Task: estimate the HSE12 result for MgAu5 (P-62m).
Answer: calculated bandgap 0.00 eV

Task: estimate the HSE06@PBE result for InAlS3 (R3c) (-1% biaxial strain in the (0001) plane).
Answer: calculated bandgap 2.73 eV

Task: estimate the hybrid DFT (HSE06) result for NbRuCoPt (Pmmm) (+3% biaxial strain in the (001) plane, other dimensions held).
Answer: calculated bandgap 0.00 eV

Q: What does TM give for Hf3AuCu2Zn3 (P-62m)?
A: The calculated bandgap is 0.00 eV.

Q: What does hybrid DFT (HSE06) give for In3NP2 (P3m1) (-0.8% biaxial strain in the (0001) plane)?
A: The calculated bandgap is 0.00 eV.

In the lab, unstrained Cu2ZnSnSe4 (I-4) shows a band gap of 1.05 eV (single crystal, electrolyte electroreflectance).
Task: estimate the vdW-DF2 result for kesterite Cu2ZnSnSe4 (I-4) (-2% uniaxial strain along [100]).
Answer: calculated bandgap 0.00 eV

Task: estimate the PBE0 result for tetragonal CHN (I4mm) (at 3 GPa).
Answer: calculated bandgap 8.71 eV

Task: estimate the DFT (r2SCAN) result for Pb6SiSe8 (F-43m).
Answer: calculated bandgap 2.04 eV

Task: estimate the DFT (r2SCAN) result for Cd2SnSe3S (Cc) (remark: doubtful: the gap is so narrow that the bands may be crossed or inverted).
Answer: calculated bandgap 0.10 eV

Task: estimate the HSEsol result for Hf5Mn4Cu (P4/mmm) (+1.2% uniaxial strain along [110]).
Answer: calculated bandgap 0.00 eV

Task: estimate the DFT (r2SCAN) result for CdSnS2 (Pmmm) (on the lattice of SnPbS2).
Answer: calculated bandgap 0.00 eV

Q: What does DFT (r2SCAN) give for Zr2MnS4 (Fd-3m) (spins alternating (001) planes)?
A: The calculated bandgap is 0.00 eV.

Task: estimate the CAM-B3LYP result for HfZrMo4O16 (Pm) (+0.8% biaxial strain in the (001) plane).
Answer: calculated bandgap 8.00 eV

Task: estimate the vdW-DF2 result for LiBa2CuO4 (P4/mmm).
Answer: calculated bandgap 0.00 eV

When Cd0.8Zn0.2O (alloy, Fm-3m) is measured, the optical gap is 2.52 eV (film, Optical gap).
Q: What does WC give for Cd4ZnO5 (R3m)?
A: The calculated bandgap is 0.00 eV.

Task: estimate the PBEsol+DMFT result for CoRh4 (I4/m) (on the lattice of IrRh4).
Answer: calculated bandgap 0.00 eV

Task: estimate the optB86b-vdW result for InAlTe2 (Cm) (+1.5% uniaxial strain along [100]).
Answer: calculated bandgap 0.60 eV

Experiment gives Pd0.5Co0.5 (alloy) at ambient pressure a band gap of 0 eV (metallic, no gap).
Q: What does DFT (r2SCAN) give for CoPd (R-3m) (at 10 GPa)?
A: The calculated bandgap is 0.00 eV.

Task: estimate the OFR2 result for SnSeTe (C2/m) (+1% biaxial strain in the (100) plane).
Answer: calculated bandgap 0.00 eV

Task: estimate the GLLB-SC result for AgZnNbO4 (I-4) (+1.5% biaxial strain in the (001) plane, other dimensions held).
Answer: calculated bandgap 4.45 eV

Q: What does HSE06@PBE give for GeBi2Sb2Te7 (P-3m1) (-2.25% uniaxial strain along [11-20], other dimensions held)?
A: The calculated bandgap is 0.36 eV.

Q: What does TM give for HgGeTe (C2/m)?
A: The calculated bandgap is 0.00 eV.

Q: What does optB88-vdW give for PdS2Br6 (P-1)?
A: The calculated bandgap is 0.80 eV.

Task: estimate the DFT-PBEsol result for AlInPSb (Pm) (remark: doubtful: the gap is so narrow that the bands may be crossed or inverted).
Answer: calculated bandgap 0.13 eV

Task: estimate the hybrid DFT (HSE06) result for Y3PdIn5 (P-62m) (+0.75% uniaxial strain along [1-100]).
Answer: calculated bandgap 0.00 eV

Q: What does PBEsol+D3(BJ) give for C2Cl16Si6 (P-1) (at 3 GPa)?
A: The calculated bandgap is 4.31 eV.

Q: What does DFT (r2SCAN) give for Ca2MgHgSb4 (I-4m2) (on the lattice of Ca2MgHgAs4)?
A: The calculated bandgap is 0.00 eV.

Task: estimate the DD-r2SCANH result for Rb3NbO4 (I-42m) (+3% biaxial strain in the (100) plane).
Answer: calculated bandgap 6.68 eV

Task: estimate the hybrid DFT (HSE06) result for K2Fe2AlGaH12 (C2) (-1.5% biaxial strain in the (001) plane).
Answer: calculated bandgap 3.53 eV

Task: estimate the hybrid DFT (HSE06) result for BaMnNiP2 (I-4m2) (+1.5% shear strain between [001] and [100]).
Answer: calculated bandgap 0.00 eV

Task: estimate the DFT (LDA) result for SnHBr3 (P63).
Answer: calculated bandgap 2.94 eV

Q: What does r2SCAN+D3(BJ) give for CTe2 (carbon ditelluride) (Pbcn)?
A: The calculated bandgap is 0.99 eV.